C12H4Cl4S4 (P21/c): calculated and measured properties

Volume
- calculated, HSE06+D3(BJ): 14.69 Å³/atom
- calculated, r²SCAN+D3(BJ): 14.64 Å³/atom
- calculated, r²SCAN+rVV10: 14.44 Å³/atom
- calculated, PET-OMat-S+D3(BJ) (machine-learned potential): 14.52 Å³/atom
- calculated, rVV10: 14.53 Å³/atom
- calculated, r²SCAN+D3(BJ)-ATM: 14.81 Å³/atom
- experiment: 14.94 Å³/atom (123 K, diffraction)